Simulation summary

We ran DFT (PBEsol) on IrCuAl4 [#123] and found that its V/N is 17 Å³/atom.
When MgZnHfSnO6 [#146] (-1.2% uniaxial strain along [0001]) is calculated with DFT (PBEsol), the V/N is 11 Å³/atom.
We ran PET-OMat-S (machine-learned potential) on Pb2Zr2Se3Te3 [#38] and found that its V/N is 36 Å³/atom.
We ran MACE-MPA-0 (machine-learned potential) on TiOHCl [#25] (+1.6% biaxial strain in the (001) plane) and found that its V/N is 13 Å³/atom.
We ran rev-vdW-DF2 on TaNiSi2 [I4/mmm] and found that its V/N is 14 Å³/atom.
When NiIn2 [#140] is calculated with SevenNet-0 (machine-learned potential), the V/N is 20 Å³/atom.
When La2Au2GeIn [#156] is calculated with DFT (PBEsol), the V/N is 24 Å³/atom.
We ran r2SCAN meta-GGA on α-molybdenum disilicide [#139] and found that its V/N is 13 Å³/atom. As measured, it has a volume of 13.42 Å³/atom (diffraction).
When titanium orthosilicate [#51] is calculated with MACE-MPA-0 (machine-learned potential), the V/N is 21 Å³/atom.
We ran SevenNet-l3i5 (machine-learned potential) on modderite (cobalt arsenide) (-1.5% biaxial strain in the (001) plane) and found that its V/N is 13 Å³/atom. When unstrained CoAs (Pnma) is measured, the volume is 13.52 Å³/atom (diffraction).
We ran r2SCAN meta-GGA on TiMoCN [R3m] and found that its V/N is 10 Å³/atom.
When B3 aluminum antimonide is calculated with DFT (PBE), the V/N is 30 Å³/atom. Experiment gives it a volume of 28.86 Å³/atom (diffraction).
We ran MACE-MPA-0 (machine-learned potential) on Si2P2O [#36] (+2% biaxial strain in the (001) plane) and found that its V/N is 20 Å³/atom.
When cesium silver antimony chloride double perovskite [#225] is calculated with DFT (PBE), the V/N is 32 Å³/atom. When Cs2AgSbCl6 (Fm-3m) is measured, the volume is 30.32 Å³/atom (213 K, diffraction).
We ran MACE-MPA-0 (machine-learned potential) on HfNbTi2O8 [#47] (at 4 GPa) and found that its V/N is 11 Å³/atom.
When B3P2As [#44] is calculated with GFN1-xTB (tight binding), the V/N is 12 Å³/atom.